Calculated properties

Q: What does HSE give for Li2CoBr2Cl2 (Cmmm)?
A: The formation energy per atom is -1.51 eV atom⁻¹.

Q: What does r²SCAN give for V2O5 (Cc)?
A: The formation energy per atom is -2.46 eV atom⁻¹.
Experiment gives V2O5 (Pmmn) a formation enthalpy of -373 kcal/mol (298 K).

Task: estimate the r²SCAN result for Th4U3Tc3 (P63mc).
Answer: formation energy per atom -0.06 eV atom⁻¹

Task: estimate the r²SCAN result for Li2Sb (P-62c).
Answer: formation energy per atom -0.67 eV atom⁻¹

Q: What does r²SCAN+U give for tetragonal Sr2NiMoO6?
A: The formation energy per atom is -2.49 eV atom⁻¹.
Experimentally, it has a formation enthalpy of -2418 kJ/mol (powder, 298.15 K, drop solution calorimetry).

Task: estimate the r²SCAN result for GaNbO4 (Pnc2).
Answer: formation energy per atom -2.54 eV atom⁻¹

Task: estimate the r²SCAN+U result for SrFe2O4 (Ima2).
Answer: formation energy per atom -2.15 eV atom⁻¹

Task: estimate the r²SCAN+U result for CuFe5O8 (F-43m).
Answer: formation energy per atom -1.52 eV atom⁻¹

Q: What does r²SCAN+U give for HgNiF5 (C2/c)?
A: The formation energy per atom is -1.75 eV atom⁻¹.

Q: What does r²SCAN give for Mn2FeZnN (P4/mmm)?
A: The formation energy per atom is -0.27 eV atom⁻¹.

Q: What does r²SCAN give for TaOF3 (Cmcm)?
A: The formation energy per atom is -3.42 eV atom⁻¹.

Task: estimate the r²SCAN+rVV10 result for AsHBrCl7 (P-1).
Answer: formation energy per atom -0.50 eV atom⁻¹

Task: estimate the GGA-PBE result for ZrNi2ZnSb2 (P-4m2).
Answer: formation energy per atom -0.47 eV atom⁻¹

Task: estimate the r²SCAN+U result for Mn2FeSbO6 (R3).
Answer: formation energy per atom -1.87 eV atom⁻¹

Task: estimate the r²SCAN result for Na2WTcO6 (P21/c).
Answer: formation energy per atom -2.10 eV atom⁻¹

Task: estimate the GGA-PBE result for SrPtCd (Pnma).
Answer: formation energy per atom -0.68 eV atom⁻¹

Q: What does r²SCAN give for BaFeH8 (I-4m2) (no spin)?
A: The formation energy per atom is -0.23 eV atom⁻¹.

Task: estimate the HSE result for KPd2S3 (R-3m).
Answer: formation energy per atom -0.73 eV atom⁻¹

Task: estimate the r²SCAN result for Ti6HgAlN2 (Fm-3m).
Answer: formation energy per atom -1.00 eV atom⁻¹

Q: What does r²SCAN give for Ti3MoAl2 (I4/mmm)?
A: The formation energy per atom is -0.39 eV atom⁻¹.

Q: What does r²SCAN give for Na2Li3(N3)5 (P-1)?
A: The formation energy per atom is -0.14 eV atom⁻¹.

Task: estimate the GGA-PBE result for LaY2C (R-3m).
Answer: formation energy per atom -0.18 eV atom⁻¹

Q: What does r²SCAN+rVV10 give for Ba4NI4Br (I222)?
A: The formation energy per atom is -1.87 eV atom⁻¹.

Q: What does r²SCAN give for KFeO(SO4) (Cc)?
A: The formation energy per atom is -1.72 eV atom⁻¹.